{"formula": "TiV3O8", "sg": "P2/m, no. 10", "case": "-2.25% biaxial strain in the (001) plane, other dimensions held", "xc": "revPBE", "calculated band gap [eV]": 0.00}
{"formula": "HfGe2SiO8", "sg": "Cmmm, no. 65", "xc": "HSE06@PBE", "calculated band gap [eV]": 4.16}
{"formula": "D022 NbAl3", "sg": "I4/mmm, no. 139", "case": "+1.2% uniaxial strain along [001]", "xc": "PBEsol", "remark": "without LO-TO splitting", "maximum zone-center phonon frequency (no LO-TO splitting) [1/cm]": 361}
{"formula": "Pt3S2Se4", "sg": "Cm, no. 8", "case": "+2% uniaxial strain along [001]", "xc": "GFN1-xTB (tight binding)", "remark": "doubtful: it relaxed to a cell whose proportions differ from the given one's by over 8%", "electronic density of states near the Fermi level (within about 0.2 eV) [states/eV per atom]": 0.072, "strain energy Es [meV per atom]": 0.095, "σ (uniaxial, tension positive) [GPa]": 0.078}
{"formula": "CoAl", "sg": "Pm-3m, no. 221", "case": "on the lattice of RuAl", "xc": "PBE", "magnetization M [μB/atom]": 0.10}
{"formula": "SiO2", "sg": "P6222, no. 180", "xc": "r²SCAN", "remark": "doubtful: it includes the strain energy of another functional's geometry", "energy relative to the I4/mmm phase [meV per atom]": -8.59}
{"formula": "WTe2", "case": "sheet", "xc": "revPBE", "electron affinity χ [eV]": 3.57}
{"formula": "NaBa6Sc", "sg": "P-6m2, no. 187", "xc": "PW91", "electronic density of states near the Fermi level (within about 0.2 eV) [states/eV per atom]": 1.976}
{"formula": "Na4MoWO8", "sg": "F-43m, no. 216", "case": "-1.2% uniaxial strain along [110]", "xc": "optB88-vdW", "remark": "doubtful", "electron effective mass [m0]": 7.51}
{"formula": "InSnTe2", "sg": "P4/mmm, no. 123", "xc": "LDA", "electronic density of states near the Fermi level (within about 0.2 eV) [states/eV per atom]": 0.437, "mean Fermi velocity ⟨vF⟩ [10⁵ m/s]": 5.831}
{"formula": "AlYO3", "sg": "P3m1", "xc": "LDA", "minimum optical phonon frequency ω_min at the Γ point (imaginary modes negative) [1/cm]": 146.8, "mean electronic dielectric constant ε∞": 4.112, "long-wavelength refractive index n∞ averaged over polarisation directions": 2.028, "double refraction (ne − no)": -0.079, "experimental value": "AlYO3 (Pnma): refractive index = 1.95 (298 K, Ce-activated), size of the birefringence = 0.017 (single crystal, at 589 nm); AlYO3 (orthorhombic distorted perovskite (Pbnm), Pnma): electronic permittivity = 3.7 (single crystal, along c, 300 K, spectroscopic ellipsometry)"}
{"formula": "anti-CdCl2-type Cs2O", "sg": "R-3m", "case": "at 2 GPa", "xc": "r²SCAN", "electron effective mass [m0]": 0.36}
{"formula": "YAlP2", "sg": "P3m1", "case": "on the lattice of InAlP2", "xc": "HSE03", "calculated band gap [eV]": 1.78}
{"formula": "LaBiAl2O6", "sg": "I-42m, no. 121", "case": "+2.4% biaxial strain in the (001) plane", "xc": "r²SCAN", "lattice strain Δd/d0 of the (001) planes [%]": -1.895}
{"formula": "Ga-II", "sg": "I-43d, no. 220", "xc": "r²SCAN", "a [Å]": 5.979, "density [g cm⁻³]": 6.500, "average nearest-neighbor distance [Å]": 2.796, "shortest bond length from Ga to its first coordination sphere [Å]": 2.796, "longest Ga bond length in the first coordination shell [Å]": 2.796, "experimental value": "Ga (orthorhombic, Cmce): density = 5.9 g/cm³ (293 K)"}
{"formula": "Mn2ZnAl", "sg": "P4/mmm, no. 123", "case": "-0.8% uniaxial strain along [001]", "xc": "PET-OMat-S (machine-learned potential)", "strain energy Es [meV per atom]": 0.465, "σ (uniaxial, tension positive) [GPa]": -1.380}